DFT results

crystal; symmetry; system; expt.; theory; theoretical band gap [eV]
tetragonal Ti8Fe2ZnCd; I4/mmm; -; -; TASK; 0.00
MgGa2SiN4; I-42m; +1.5% biaxial strain in the (001) plane; -; GW (G0W0 from r²SCAN); 4.36
zinc blende MgTe; -; under biaxial strain of +1.6% in the (001) plane, other dimensions fixed; unstrained MgTe (F-43m): band gap = 3.5 eV (quoted in the Experimental column of Table 1); r2SCAN meta-GGA; 2.92
Ag2ZnGeSe4; I-42m; -; -; B3LYP; 1.05
triclinic CaAlGa3O7; P1; -; -; DFT-LDA; 2.86
tetragonal AgSb2Sn; P4mm; -; -; HSE06 hybrid DFT; 0.00
orthorhombic Sc5SbAs4; Immm; -; -; SCAN; 0.00
hexagonal PbTe; P6_3/mmc; -1.6% axial strain in the [11-20] direction; unstrained PbTe (phase not stated): band gap = 0.32 eV (300 K, conduction band minimum at L); PBEsol0; 0.81
tetragonal Y2BiO2; I4/mmm; +2.4% biaxial strain parallel to (100); unstrained Y2BiO2 (I4/mmm): band gap = 0 eV (a metal, no gap); HSE06 hybrid DFT; 0.00
Pb3HgSe2Te2; R-3m; -; -; r2SCAN meta-GGA; 0.42
monoclinic NbAs2; C2/m; -; band gap = 0 eV (a metal, no gap); rVV10; 0.00
orthorhombic Hf3TiCN3; Amm2; -; -; HSE06 hybrid DFT; 0.00